First-principles data

Crystal, Space group, lab value, Theory, Remark, Volume [Å³/atom]
AlAsO4, Cmmm, AlAsO4 (P3121): volume 13.68 Å³/atom (diffraction), GGA-PBEsol, -, 9.0
L10 VPt, -, volume 14.08 Å³/atom (diffraction), GGA-PBEsol, -, 13.8
Mo2Se3Te, P-1, -, r2SCAN+D3(BJ), -, 22.4
Ni3ZnO7, R-3, -, PET-OMAD-S (machine-learned potential), -, 10.0
V5MnFe4, P4/mmm, -, MACE-MPA-0 (machine-learned potential), -, 11.8
FeRu₃Ga₄, "P4/mmm, #123", -, GGA-PBEsol, -, 13.0
Hf₃Cu₄Si₂, "P-62m, #189", -, r²SCAN, -, 14.9
cadmium(II) selenide, "P4₂/mnm, #136", CdSe (P63mc): volume 28.05 Å³/atom (diffraction), MACE-MPA-0 (machine-learned potential), -, 31.6
Sr₆AsPSb₂, "Pmm2, #25", -, optB88-vdW, -, 34.5
cadmium selenate, "Pmn2₁, #31", -, GGA-PBEsol, -, 13.6
ZrNiSi, "P6₃mc, #186", -, GGA-PBEsol, -, 14.9
NbAsSe₅, "P2₁/m, #11", -, rVV10, -, 23.8
SrCa₃Se₄, "Imma, #74", -, SOGGA, -, 26.3
AuAg₄, "I4/mmm, #139", -, PET-OMat-S (machine-learned potential), -, 17.8
SrPd2Si2, I4/mmm, -, r²SCAN, -, 18.5
L12 CoNi3, Pm-3m, -, r²SCAN, -, 10.6
Pt2Al, Pnma, -, mBEEF, -, 14.1
LaBiO₂Te, "I4mm, #107", -, GGA-PBEsol, -, 20.6
ScNi₂Pt₂Au, "Imm2, #44", -, r²SCAN, -, 14.9
Ti3CoPd2, P4/mmm, -, r²SCAN, doubtful: it relaxed to a cell whose proportions differ from the given one's by over 8%, 14.9
Sn2BiSbSe5, Cm, -, r²SCAN, -, 29.4
MgRhCuSn, "F-43m, #216", -, GGA-PBEsol, -, 15.5
Cu₄Pd₃In₃Sn₂, "Cm, #8", -, r²SCAN, -, 18.8
SrCuAs, P-6m2, -, MS-B86bl, -, 22.9
CdHgSSe, "P3m1, #156", -, PET-OMat-S+D3(BJ) (machine-learned potential), -, 27.3
Lu₆PS₄, "Cmcm, #63", -, r²SCAN, -, 20.2
VOF, P41212, -, r2SCAN+D3(BJ), -, 10.8
ZrV₂Mn, "Immm, #71", -, GGA-PBEsol, -, 14.3
Cu₅NiSb₂, "I4/mmm, #139", -, MACE-MPA-0 (machine-learned potential), -, 14.5
TiNbMo4Ru2, R-3m, -, r²SCAN, -, 15.3
Na₄C₄PN₃, "Fmm2, #42", -, r²SCAN, -, 17.8
TaNiGe, "Pnma, #62", -, GGA-PBEsol, -, 13.8